| crystal | space group | case | theory | result | expt. |
|---|---|---|---|---|---|
| ordered Hf0.25Ti0.75N | No. 12 | biaxial ε∥ = +1.5%, (001) plane | PBE | atomic volume 10.4 Å³ per atom | - |
| Se2Zr | No. 141 | - | r2SCAN+D3(BJ) | computed lowest direct band-gap energy E_dir 0.436 eV | Se2Zr (P-3m1): smallest direct gap = 1.61 eV |